DFT results

Within DFT-PBE, beta-cobalt aluminide (biaxial ε∥ = -0.8%, (001) plane) is found to have a DOS within ~0.2 eV of EF of 0.443 states/eV per atom, an average band velocity magnitude at EF of 3.111 10⁵ m/s, a free-carrier plasma energy averaged over all directions of 3.958 eV, an intraband plasma energy for polarisation parallel to the basal plane of 3.888 eV, a free-carrier plasma energy in the c direction of 4.094 eV and a ρ × λ (directional average) of 17.30 10⁻¹⁶ Ω m².
tetragonal Al₂CuRh (space group P4/mmm, No. 123) was studied in DFT-PBEsol, where its DOS within ~0.2 eV of EF equals 0.291 states/eV per atom, its average band velocity magnitude at EF equals 7.396 10⁵ m/s, its polycrystalline shear modulus in the Voigt-Reuss-Hill approximation equals 73.27 GPa, its Hill Young's modulus EH equals 191.7 GPa, its elastic tensor component C11 equals 229.7 GPa and its elastic tensor component C12 equals 131.6 GPa.
alpha-titanium (space group P6₃/mmc, No. 194) (P = 6 GPa) was studied in DFT-r2SCAN, where its DOS within ~0.2 eV of EF equals 0.861 states/eV per atom, its average band velocity magnitude at EF equals 3.114 10⁵ m/s, its free-carrier plasma energy averaged over all directions equals 4.070 eV, its intraband plasma energy for polarisation parallel to the basal plane equals 4.002 eV, its free-carrier plasma energy in the c direction equals 4.204 eV and its ρ × λ (directional average) equals 11.66 10⁻¹⁶ Ω m². Measurements on Ti (P63/mmc) at ambient pressure find a plasma energy of 2.52 eV (Drude fit by eye to infrared optical constants).
tetragonal Cu₂RuNi (space group I4/mmm, No. 139) was studied in PW91, where its DOS within ~0.2 eV of EF equals 1.144 states/eV per atom, its average band velocity magnitude at EF equals 1.926 10⁵ m/s, its spin polarization near the Fermi level equals -51.05 % and its largest on-site spin moment equals 0.947 Bohr magnetons.
Within DFT-PBEsol, cubic AlAg₂Sc (space group Fm3̄m, No. 225) (in the LiAg₂Al lattice) is found to have a DOS within ~0.2 eV of EF of 0.356 states/eV per atom and an average band velocity magnitude at EF of 6.136 10⁵ m/s.
Within DFT-PBE, AlB2-type niobium diboride is found to have a DOS within ~0.2 eV of EF of 0.351 states/eV per atom and an average band velocity magnitude at EF of 8.055 10⁵ m/s.
Within r2SCAN+SOC, cubic SnNi₂Mg (space group Fm3̄m, No. 225) is found to have a DOS within ~0.2 eV of EF of 0.478 states/eV per atom and an average band velocity magnitude at EF of 6.692 10⁵ m/s.
Within WC, cubic purple gold (space group Fm3̄m, No. 225) (in the AuIn₂ lattice) is found to have a DOS within ~0.2 eV of EF of 0.397 states/eV per atom and an average band velocity magnitude at EF of 9.823 10⁵ m/s.
rock salt titanium monocarbide (space group Fm3̄m, No. 225) (biaxial ε∥ = +0.8%, (001) plane) was studied in DFT-PBEsol, where its DOS within ~0.2 eV of EF equals 0.151 states/eV per atom, its average band velocity magnitude at EF equals 5.632 10⁵ m/s, its free-carrier plasma energy averaged over all directions equals 3.574 eV, its intraband plasma energy for polarisation parallel to the basal plane equals 3.587 eV, its free-carrier plasma energy in the c direction equals 3.547 eV and its ρ × λ (directional average) equals 23.54 10⁻¹⁶ Ω m².
cubic GaPtLi₂ (space group F4̄3m, No. 216) was studied in DFT (LDA), where its DOS within ~0.2 eV of EF equals 0.329 states/eV per atom and its average band velocity magnitude at EF equals 8.891 10⁵ m/s.
hexagonal Au₂K (space group P6/mmm, No. 191) was studied in DFT-r2SCAN, where its DOS within ~0.2 eV of EF equals 0.194 states/eV per atom and its average band velocity magnitude at EF equals 10.62 10⁵ m/s.
trigonal SnAgAuPd₂ (space group P3m1, No. 156) was studied in DFT-PBEsol, where its DOS within ~0.2 eV of EF equals 0.415 states/eV per atom, its polycrystalline shear modulus in the Voigt-Reuss-Hill approximation equals 23.46 GPa, its Hill Young's modulus EH equals 66.30 GPa, its elastic tensor component C11 equals 162.5 GPa, its elastic tensor component C12 equals 121.6 GPa and its elastic tensor component C13 equals 91.08 GPa.